Computed values

tetragonal silver aluminium telluride in #122 was studied in RPBE, where its enthalpy of formation equals -0.4 eV/atom.
Within revPBE+D3, D022 Ni3V is found to have an enthalpy of formation of -0.3 eV/atom.
Na3Sn2ClF6 in R-3c was studied in r2SCAN meta-GGA, where its enthalpy of formation equals -2.6 eV/atom.
Within optB88-vdW, anti-ReO3 cuprous nitride is found to have an enthalpy of formation of 0.2 eV/atom. As measured, Cu3N (Pm-3m) has a formation enthalpy of 74.4 kJ/mol (D0_9, 298.15 K).
Within r2SCAN meta-GGA, hexagonal ferric selenite in #176 is found to have an enthalpy of formation of -1.1 eV/atom. In the lab, Fe2(SeO3)3 (phase not stated) shows a formation enthalpy of -1706.2 kJ/mol (298 K).
orthorhombic ZnHoCsTe3 in #63 was studied in HSE06+D3, where its enthalpy of formation equals -1.3 eV/atom.
Within RPA, orthorhombic strontium hydroxide in #62 (at the r2SCAN geometry) is found to have an enthalpy of formation of -2.0 eV/atom. Measurements on Sr(OH)2 (Pnma) find a formation enthalpy of -968.9 kJ/mol (298 K).
YAG (yttrium aluminum garnet) was studied in MS2, where its enthalpy of formation equals -3.4 eV/atom. In the lab, it shows a formation enthalpy of -7177 kJ/mol (298 K, calorimetry).
Within vdW-DF-cx, monoclinic zinc tungstate is found to have an enthalpy of formation of -2.0 eV/atom. As measured, it has a formation enthalpy of -293 kcal/mol (298 K).
orthorhombic InYBa2Te5 in #36 was studied in r2SCAN+D4, where its enthalpy of formation equals -1.6 eV/atom.
Within vdW-DF2, monoclinic SnGa4S7 in #7 is found to have an enthalpy of formation of -0.7 eV/atom.
Within MS2, fluorite-type Ga2Au is found to have an enthalpy of formation of -0.3 eV/atom.